How well do first-principles methods describe K7Nb(SO4)6 (R-3)?

Volume. Calculations give 16.34 Å³/atom with r²SCAN. Measurements give 16.04 Å³/atom (diffraction).